crystal, symmetry, system, theory, remark, result, experimental value
Zr2V12P7, "P-6, hexagonal", -, PBEsol, -, ΔE_f -0.97 eV per atom, -
LaBi2O3Cl3, "P21/m, monoclinic", -, r2SCAN+D4, -, theoretical density 6.91 g/cm^3, -
La2MgSi2Te2, "P-3m1, trigonal", -, r²SCAN, -, phonon-limited resistivity along the most conductive direction at 300 K 27.28 μΩ cm; resistivity anisotropy ρ_max/ρ_min 28.76; phonon-limited resistivity at 77 K from the Ziman formula (r2SCAN) 4.78 μΩ cm; phonon-limited (1/ρ)(dρ/dT) at T = 300 K from r2SCAN 0.39 % per K; Drude relaxation time at 300 K (r2SCAN) 9.5 fs; r2SCAN plasma frequency 3.58 eV, -
ordered Cs0.75K2.25OI, "P4/mmm, tetragonal", -, r2SCAN+rVV10, -, computed E_g 1.02 eV, -
LiInTe2, P-4m2, -, HSE06, -, computed E_g 1.69 eV, "LiInTe2 (tetragonal, I-42d): band gap 1.5 eV (direct)"
ZrO2, "Pnma, orthorhombic", -, r²SCAN, -, static ε_r 17.3, ZrO2 (phase not stated): static permittivity 25 (approximate value)
LiNiSn, R-3m, -, PBEsol, -, theoretical density 6.06 g/cm^3; density of states at the Fermi level 0.41 per eV per atom, -
BaOs2B2, "I4/mmm, tetragonal", -, "r2SCAN+rVV10, for the best-conducting or the mean polarisation", above a zero of ε1 at 1.26 eV that is too damped to count, ħω_p of the lowest plasmon (most conductive polarisation or polarisation average) 13.08 eV, -
TlInBr2, "Pmma, orthorhombic", -, r²SCAN, -, largest principal effective mass of holes 1.80 m0; energy separation between the highest and second-highest valence bands at the VBM k-point 0.72 eV; smallest vertical gap to the next band up among states near the conduction band edge 0.68 eV; smallest energy separation to the next band among states near the valence band maximum 0.63 eV; absolute CBM offset between spin channels 0.00 eV; splitting between the spin-up and spin-down valence band maxima 0.00 eV, -
K2Ag3BH4, "P3, trigonal", -, r²SCAN, -, ΔE_f -0.23 eV per atom, -
NaAlSeS, Pna21, temperature: 300, Boltzmann equation in r2SCAN, -, "κ_l,avg at T = 300 K (r²SCAN) 1.22 W/mK; κ_lat along the lowest-conductivity axis (T = 300 K, BTE, r²SCAN) 0.91 W/mK; lattice thermal conductivity anisotropy ratio κ_max/κ_min at 300 K (BTE, r2SCAN) 1.76; mean fractional phonon linewidth at T = 300 K from r²SCAN Boltzmann transport calculations 6.0 %; ratio of coherence conductivity κ_c to total lattice thermal conductivity κ_L at 300 K (BTE with the r2SCAN functional) 23 %", -
β-NbON, -, -, r²SCAN, -, V/N 10.7 Å³ per atom, volume 10.65 Å³/atom (diffraction)
CsBiTa2O7, "Pmc21, orthorhombic", -, r2SCAN with spin-orbit coupling, -, r2SCAN spin splitting at the valence band maximum 19 meV; r²SCAN spin-splitting energy ΔE at the CBM 9 meV; r2SCAN Rashba coefficient α_R at the CBM 0.25 eV Å; fraction of the CBM spin texture along a single axis (r2SCAN) 100 %; overall uniaxial spin fraction at the conduction band minimum in r²SCAN 100 %, -
Hf6Be22B, "Fm-3m, cubic", -, r²SCAN, -, ΔE_f -0.20 eV per atom, -
ZrBr2Cl2, "P2/c, monoclinic", -, HSE06+D3, -, net magnetic moment μ 0.00 μB/atom, -
LaTh3C8, "C2, monoclinic", -, r2SCAN+rVV10, -, net magnetic moment μ 0.00 μB/atom, -
K2NaIrF6, "Fm-3m, cubic", -, r2SCAN+rVV10, -, computed E_g 3.01 eV, -
AuSiSb, "R3m, rhombohedral", -, r²SCAN, -, ΔE_f 0.10 eV per atom, -
BaBeAlI7, "P1, triclinic", -, r2SCAN+rVV10, -, energy relative to competing phases 45 meV/atom, -
LiTeF5, "C2, monoclinic", "gap: HSE06, wavelength: 532, thickness: 500", "r2SCAN with independent particles and HSE06's gap, where absorption reaches 1 per μm", -, absorption onset (α = 1 μm⁻¹) 6.85 eV, -
PbIBr, "Aem2, orthorhombic", -, "rev-vdW-DF2, at 0 K, by one route", -, P_sp 15.2 μC/cm2, -
NaLaAu2Sb2, "P-6m2, hexagonal", -, r2SCAN+rVV10, -, net magnetic moment μ 0.00 μB/atom, -
BaCaCdBiAs, "Cmc21, orthorhombic", -, HSE06, -, ΔE_f -0.98 eV per atom, -
Na3VOS3, "Cmc21, orthorhombic", "gap: HSE06, wavelength: 589, thickness: 500", r2SCAN+rVV10 with independent particles and HSE06's gap, -, IPA optical dielectric constant 4.60, -
Al2HfO5, "P2/m, monoclinic", -, r²SCAN, -, net magnetic moment μ 0.00 μB/atom, -
SrHf2N3, P-3m1, -, r²SCAN, -, net magnetic moment μ 0.00 μB/atom, -
NaBiTi2O6, Pc, -, "r2SCAN, static, by perturbation theory", -, directional maximum of static d_SHG for like polarizations 24.12 pm/V; d_powder(ω = 0) 15.57 pm/V, -
Pb2OS, "P21/m, monoclinic", -, r2SCAN+rVV10, -, theoretical density 8.38 g/cm^3; energy relative to competing phases 71 meV/atom; cohesive energy 3.93 eV per atom, -
MgBe2Cl6, P-1, -, r2SCAN+rVV10, -, ΔE_f -1.82 eV per atom, -
Li2BaHgSb2, "P3m1, trigonal", -, r²SCAN, -, computed E_g 0.00 eV, -
Na4CuAuAs2, "Pmma, orthorhombic", -, r2SCAN+rVV10, -, ΔE_f -0.49 eV per atom, -
Hf3Si2, P4/mbm, -, "PBEsol, fully quasi-harmonic", -, PBEsol orientation-averaged coefficient of linear thermal expansion α at 300 K in the full quasiharmonic approximation 7.5 10⁻⁶/K, -